Formula & Symmetry & System & Method & Volume [Å³ per atom] & experiment \\
\hline
CrNbCSi & R3m & - & PET-OMat-S (machine-learned potential) & 12.7 & - \\
L10 PtZn & P4/mmm & -1% biaxial strain in the (001) plane & DFT-PBE & 14.5 & unstrained PtZn (P4/mmm): volume = 14.40 Å³/atom (diffraction) \\
RuPdNiSi$_6$ & Imm2 & - & DFT-r2SCAN & 14.5 & - \\
B$_5$P$_3$As$_2$ & R3m & ε_[0001] = -1.5%, uniaxial & DFT (LDA) & 11.9 & - \\